Computed values

Pt2SnS3Se3 in P3m1, #156 was studied in LDA, where its hole effective mass (harmonic mean over directions) equals 1.086 m_e.
ordered Hg0.4Zn0.6S in R3m, #160 was studied in r²SCAN, where its hole effective mass (harmonic mean over directions) equals 0.384 m_e.
CuAu-ordered copper gallium disulfide in P-4m2, #115 was studied in LDA, where its hole effective mass (harmonic mean over directions) equals 0.303 m_e. Experiment gives CuGaS2 (I-42d) a hole mass of 0.69 m_e (single crystal, Hall-effect analysis).
Sc2CdO4 in Fd-3m, #227 (at 4 GPa) was studied in optB88-vdW (remark: doubtful), where its hole effective mass (harmonic mean over directions) equals 0.902 m_e.